Computed values

rhombohedral AlMg2NbO6 in R3 by QSGW with the vertex => vertex-corrected QSGW band gap 7.02 eV, minimum direct band gap from QSGW with vertex corrections 7.02 eV
CsCl-type AuCs by QSGW with the vertex => vertex-corrected QSGW band gap 2.82 eV, minimum direct band gap from QSGW with vertex corrections 3.50 eV [expt.: optical gap 2.5 eV (strong excitonic absorption threshold, weaker absorption at lower energies, optical absorption)]
AgScS2 in P3m1 by QSGW with the vertex => vertex-corrected QSGW band gap 2.93 eV, minimum direct band gap from QSGW with vertex corrections 3.35 eV
monoclinic F12InLi3Y2 in C2/c by QSGW with the vertex => vertex-corrected QSGW band gap 11.69 eV
chalcopyrite AgInS2 by QSGW with the vertex => vertex-corrected QSGW band gap 1.76 eV, minimum direct band gap from QSGW with vertex corrections 1.76 eV [expt.: band gap 1.87 eV (300 K), band gap 1.87 eV (chalcopyrite, 300 K)]
orthorhombic LiN3Si2 in Cmc21 by QSGW with the vertex => vertex-corrected QSGW band gap 7.87 eV, minimum direct band gap from QSGW with vertex corrections 8.28 eV [expt.: optical gap 6.4 eV (the energy of exciton creation, at an unstated temperature, by diffuse reflectance)]
half-Heusler GeIrTa by QSGW with the vertex => vertex-corrected QSGW band gap 1.38 eV, minimum direct band gap from QSGW with vertex corrections 2.05 eV [expt.: band gap 1.64 eV (cubic half-Heusler (LiAlSi-type), ceramic, 300 K, UV-vis diffuse reflectance)]
chalcopyrite GeSb2Zn in I-42d by QSGW with the vertex => vertex-corrected QSGW band gap 0.63 eV, minimum direct band gap from QSGW with vertex corrections 0.63 eV
As2O5 in P41212 by QSGW with the vertex => vertex-corrected QSGW band gap 5.59 eV, minimum direct band gap from QSGW with vertex corrections 5.59 eV